DFT results

According to mTASK, ordered GaP0.25As0.75 in No. 115 has a theoretical band gap of 1.92 eV. Experimentally, GaP0.25As0.75 (alloy, F-43m) has a band gap of 1.72 eV (film, photoluminescence).